| crystal | space group | case | expt. | functional | volume [Å³/atom] |
|---|---|---|---|---|---|
| WNi3Cu2 | C2/m | - | - | DFT-r2SCAN | 11.6 |
| GeTaO4 | C2/c | - | - | DFT-r2SCAN | 11.6 |
| AlSi6 | Pmm2, #25 | no spin | - | DFT-r2SCAN | 19.8 |
| NbNaTe2 | R-3m, #166 | - | - | DFT-r2SCAN | 27.2 |
| Mn5TeCl9 | P-3m1, #164 | - | - | r2SCAN+rVV10 | 23.1 |
| MnSO4 | Cmcm, #63 | - | volume 12.09 Å³/atom (diffraction) | r2SCAN+U | 12.1 |
| NbHfBa2Te6 | P21/m, #11 | - | - | r2SCAN+rVV10 | 32.5 |
| Bi2Se3 | P21/c, #14 | - | Bi2Se3 (R-3m): volume 28.38 Å³/atom (diffraction) | r2SCAN+D4 | 28.8 |
| Ni3BBrO8 | R-3m, #166 | - | - | r2SCAN+U | 11.7 |
| ordered Hg0.5Zn0.5Se | Ibam, #72 | - | - | DFT-r2SCAN | 25.6 |
| CaGd2O4 | Fd-3m | - | - | DFT-r2SCAN | 16.5 |
| InCu5O4 | P2/c, #13 | - | - | r2SCAN+rVV10 | 12.5 |
| VAg3O4 | Pnma, #62 | - | VAg3O4 (C2/c): volume 14.58 Å³/atom (100 K, diffraction) | HSEsol | 14.9 |
| ErFe3N4 | Amm2 | - | - | DFT-r2SCAN | 11.9 |
| GaYO2 | R-3m, #166 | - | - | r2SCAN+rVV10 | 15.3 |
| MoGeBi | Pm, #6 | - | - | r2SCAN+rVV10 | 22.4 |
| CuLu3O5 | R-3, #148 | - | - | DFT-r2SCAN | 13.5 |
| CuZr2Si | Pmc21, #26 | - | - | DFT-r2SCAN | 17.9 |
| Fe3Sb2 | P-3m1, #164 | - | - | r2SCAN+rVV10 | 18.8 |
| Ga2ZnSiO6 | Pbcm, #57 | - | - | DFT-r2SCAN | 10.1 |
| Sn2CoO2F3 | C2/m, #12 | - | - | r2SCAN+U+rVV10 | 14.5 |
| Ba2O3 | C2/m, #12 | - | - | DFT-r2SCAN | 19.0 |
| Bi2VLu | P4/nmm, #129 | - | - | r2SCAN+rVV10 | 29.2 |
| NiVF4 | Pmna | - | - | r2SCAN+U | 14.9 |
| WAsBr | Pnma, #62 | - | - | DFT-PBEsol | 22.1 |
| Ti12Fe12N5 | F-43m | - | - | DFT-r2SCAN | 12.1 |
| Tc4Cr2NaO5F13 | C2, #5 | - | - | r2SCAN+U | 13.0 |
| Na6Cd2O8 | R3m, #160 | - | - | DFT-r2SCAN | 12.8 |
| TaAg2XeF11 | C2/c, #15 | - | - | HSE06+D3 | 16.4 |
| FeK4Te3 | P21/m, #11 | - | - | r2SCAN+rVV10 | 39.8 |
| ThC | C2/m, #12 | - | ThC (Fm-3m): volume 24.46 Å³/atom (diffraction) | DFT-r2SCAN | 18.8 |
| rocksalt AlP | - | - | - | r2SCAN+rVV10 | 16.0 |